Computed values

Within r²SCAN, YInSe2 (R3m) is found to have a cell volume per atom of 28.8 Å^3/atom.

Cu3AsS4 (P-43m) (+2.4% biaxial strain in the (001) plane) was studied in PET-OMAD-S (machine-learned potential), where its cell volume per atom equals 18.1 Å^3/atom. In experiments on unstrained Cu3AsS4 (Pmn21), the volume is 18.37 Å³/atom (diffraction).

Within WC, TaNbCo2Si2 (P-4m2) is found to have a cell volume per atom of 14.5 Å^3/atom.

Within GGA-PBEsol, In3Al2AsSb4 (R3m, rhombohedral) (biaxially strained by +1% in the (10-10) plane) is found to have a cell volume per atom of 31.4 Å^3/atom.